Computed values

rhombohedral Er<sub>2</sub>Cr<sub>15</sub>Ga<sub>2</sub>C<sub>3</sub> (space group R-3m, No. 166)
functional: GGA-PBE
volume per atom: 12.6 A^3/atom

orthorhombic SrCaTiMnO<sub>6</sub> (space group Pmmm, No. 47), biaxially strained by +1.5% in the (001) plane, cell otherwise fixed
functional: RPBE
magnetic moment: 0.30 μ_B/atom

Te (space group Cmmm)
functional: GGA-PBE
remark: doubtful: it includes the strain energy of another functional's geometry
energy relative to the P3221 phase: 37.80 meV atom⁻¹

cubic CoSbS (space group P2<sub>1</sub>3, No. 198)
functional: GGA-PBEsol
average electron effective mass: 6.34 m_0

rhombohedral SbI3 (space group R-3)
functional: PBE+D3
volume per atom: 42.2 A^3/atom
experiment: volume = 42.20 Å³/atom (diffraction)

PbMgS2 (space group Cm)
functional: rev-vdW-DF2
calculated minimum direct band gap: 1.272 eV

cubic NiGe (space group F-43m, No. 216)
functional: GGA-PBE
near-Fermi-level density of states (DOS, window half-width ≈ 0.2 eV): 0.545 states/eV per atom
⟨v<sub>F</sub>⟩: 7.597 10⁵ m/s
energy relative to the Pm-3m phase: 337.3 meV atom⁻¹

rhombohedral Hf<sub>5</sub>SiN<sub>8</sub> (space group R-3m, No. 166), P = 15 GPa
functional: GGA-PBEsol
remark: doubtful
hole eff. mass (directional harmonic avg.): 0.582 m_0